1. chromium trichloride (CrCl₃) (Pm3̄m): r²SCAN volume per atom 20.3 Å^3/atom [expt.: CrCl3 (P3212): volume = 22.60 Å³/atom (diffraction)]
2. Ba₂PbTe₃ (P3̄m1), under biaxial strain of -2% in the (0001) plane: PET-MAD-S 1.6 (machine-learned potential) volume per atom 39.7 Å^3/atom